{"compound": "RbTlS", "space_group": "C2/m", "method": "PBEsol", "lattice parameter a [Å]": 12.47, "cell parameter along the b axis [Å]": 4.490, "unit cell dimension c [Å]": 7.719, "mass density [g/cc]": 5.184, "mean distance to the closest neighbouring atom [Å]": 2.960, "angle β between the conventional lattice vectors a and c [°]": 107.4}
{"compound": "ilmenite-type calcium stannate", "method": "HSE06", "lattice parameter a [Å]": 5.500, "unit cell dimension c [Å]": 15.36, "mass density [g/cc]": 5.120, "mean distance to the closest neighbouring atom [Å]": 2.101, "avg. distance from Ca to its 6 NNs [Å]": 2.382, "experimental value": "a = 5.487, c = 15.287 Å (diffraction); CaSnO3 (perovskite type, Pnma): density = 5.572 g/cm³ (X-ray cell volume)"}
{"compound": "La2Pt4NiGa3", "space_group": "C222", "system": "silicon dopant on a gallium site (5-fold site), substitution level 1/9", "method": "r2SCAN", "lattice parameter a [Å]": 5.905, "cell parameter along the b axis [Å]": 5.879, "unit cell dimension c [Å]": 10.84, "mean distance between the dopant and its 5 nearest neighbours [Å]": 2.406, "lattice volume change on a per-atom basis [%]": -0.573}
{"compound": "TaGe", "space_group": "P2_13", "system": "tin dopant on a germanium site, substitution level 1/16", "method": "r2SCAN", "lattice parameter a [Å]": 5.129, "mean distance between the dopant and its 13 nearest neighbours [Å]": 2.982, "lattice volume change on a per-atom basis [%]": 1.197}
{"compound": "chromium dinitride", "space_group": "P6_3/mmc", "method": "r2SCAN", "lattice parameter a [Å]": 2.714, "unit cell dimension c [Å]": 7.320, "experimental value": "a = 2.747, c = 7.367 Å (synchrotron X-ray diffraction at 0.1 MPa)"}
{"compound": "Li2PbGeCl6", "space_group": "R3", "system": "Sb substituting for Ge, 1 in 4", "method": "r2SCAN", "lattice parameter a [Å]": 6.880, "unit cell dimension c [Å]": 18.24, "mean distance between the dopant and its 3 nearest neighbours [Å]": 2.671, "lattice volume change on a per-atom basis [%]": 0.307}
{"compound": "Y4CS3", "space_group": "I4/mmm", "system": "selenium dopant on a sulfur site (site 1 of 2), substitution level 1/12", "method": "r2SCAN", "lattice parameter a [Å]": 5.460, "unit cell dimension c [Å]": 10.92, "mean distance between the dopant and its 6 nearest neighbours [Å]": 2.869, "lattice volume change on a per-atom basis [%]": 0.841}
{"compound": "Ga6PSb5", "space_group": "Pmm2", "system": "aluminum dopant on a gallium site (site 3 of 4), substitution level 1/24", "method": "r2SCAN", "lattice parameter a [Å]": 4.256, "cell parameter along the b axis [Å]": 12.81, "unit cell dimension c [Å]": 5.999, "mean distance between the dopant and its 4 nearest neighbours [Å]": 2.643, "lattice volume change on a per-atom basis [%]": 0.117}
{"compound": "Zr5NiSb3", "space_group": "P6_3/mcm", "system": "scandium dopant on a zirconium site (8-fold site), substitution level 1/20", "method": "r2SCAN", "lattice parameter a [Å]": 8.612, "unit cell dimension c [Å]": 5.788, "mean distance between the dopant and its 8 nearest neighbours [Å]": 2.993, "lattice volume change on a per-atom basis [%]": -0.004}
{"compound": "orthorhombic tungsten diphosphide", "system": "carbon dopant on a phosphorus site (5-fold site), 6.25% C-doped", "method": "r2SCAN", "lattice parameter a [Å]": 3.170, "cell parameter along the b axis [Å]": 11.07, "unit cell dimension c [Å]": 4.939, "average distance from the dopant atom to the nearest neighboring atom [Å]": 1.871, "lattice volume change on a per-atom basis [%]": -2.368}
{"compound": "rutile tin dioxide", "system": "selenium dopant on an oxygen site, substitution level 1/16", "method": "HSE06", "lattice parameter a [Å]": 4.867, "unit cell dimension c [Å]": 3.231, "mean distance between the dopant and its 3 nearest neighbours [Å]": 2.448, "lattice volume change on a per-atom basis [%]": 6.053}
{"compound": "NaCdAs", "space_group": "F-43m", "system": "mercury dopant on a cadmium site, 6.25% Hg-doped", "method": "r2SCAN", "lattice parameter a [Å]": 6.553, "mean distance between the dopant and its 4 nearest neighbours [Å]": 2.877, "lattice volume change on a per-atom basis [%]": 0.089}
{"compound": "WRhNi4", "space_group": "F-43m", "method": "r2SCAN", "lattice parameter a [Å]": 6.534, "mass density [g/cc]": 12.42, "mean distance to the closest neighbouring atom [Å]": 2.443, "avg. distance from Rh to its 16 NNs [Å]": 2.739}
{"compound": "MnCoGe", "space_group": "P6_3/mmc", "system": "vanadium dopant on a manganese site, 25% V-doped", "method": "PBEsol", "remark": "doubtful", "lattice parameter a [Å]": 4.034, "unit cell dimension c [Å]": 5.050, "mean distance between the dopant and its 14 nearest neighbours [Å]": 2.634, "lattice volume change on a per-atom basis [%]": 1.230}
{"compound": "Y5InGa2", "space_group": "Fmmm", "method": "r2SCAN", "lattice parameter a [Å]": 10.98, "cell parameter along the b axis [Å]": 10.98, "unit cell dimension c [Å]": 14.34}
{"compound": "Cs2OsCl5Br", "space_group": "I4mm", "method": "r2SCAN", "lattice parameter a [Å]": 7.380, "unit cell dimension c [Å]": 10.34}
{"compound": "YCu6Ga6", "space_group": "C2/m", "method": "r2SCAN", "lattice parameter a [Å]": 9.861, "cell parameter along the b axis [Å]": 8.607, "unit cell dimension c [Å]": 5.135}
{"compound": "TiMnGaC", "space_group": "P-6m2", "system": "nitrogen dopant on a carbon site, substitution level 1/8", "method": "r2SCAN", "lattice parameter a [Å]": 3.022, "unit cell dimension c [Å]": 12.73, "mean distance between the dopant and its 6 nearest neighbours [Å]": 2.060, "lattice volume change on a per-atom basis [%]": 2.061}
{"compound": "TlCoF6", "space_group": "R-3", "system": "scandium dopant on a cobalt site, substitution level 1/4", "method": "r2SCAN", "lattice parameter a [Å]": 5.148, "unit cell dimension c [Å]": 14.47, "mean distance between the dopant and its 6 nearest neighbours [Å]": 2.008, "lattice volume change on a per-atom basis [%]": 3.145}
{"compound": "Mg6ZnGa", "space_group": "Fmmm", "method": "r2SCAN", "lattice parameter a [Å]": 6.400, "cell parameter along the b axis [Å]": 8.123, "unit cell dimension c [Å]": 12.45}
{"compound": "beta-yttrium disilicate", "space_group": "C2/m", "system": "vanadium dopant on a silicon site, substitution level 1/6", "method": "HSE06", "lattice parameter a [Å]": 6.858, "cell parameter along the b axis [Å]": 9.025, "unit cell dimension c [Å]": 4.808, "mean distance between the dopant and its 4 nearest neighbours [Å]": 1.771, "lattice volume change on a per-atom basis [%]": 1.757}
{"compound": "TiAl2", "space_group": "Pmmn", "method": "r2SCAN", "lattice parameter a [Å]": 3.085, "cell parameter along the b axis [Å]": 3.768, "unit cell dimension c [Å]": 8.456}
{"compound": "SC16 gallium arsenide", "system": "carbon dopant on an arsenic site, 6.25% C-doped", "method": "r2SCAN", "lattice parameter a [Å]": 6.876, "mean distance between the dopant and its 4 nearest neighbours [Å]": 2.041, "lattice volume change on a per-atom basis [%]": -3.745}
{"compound": "RuB2", "space_group": "Pmmn", "system": "Pt substituting for Ru, 1 in 8", "method": "r2SCAN", "lattice parameter a [Å]": 2.885, "cell parameter along the b axis [Å]": 4.674, "unit cell dimension c [Å]": 4.048, "mean distance between the dopant and its 8 nearest neighbours [Å]": 2.241, "lattice volume change on a per-atom basis [%]": 1.337}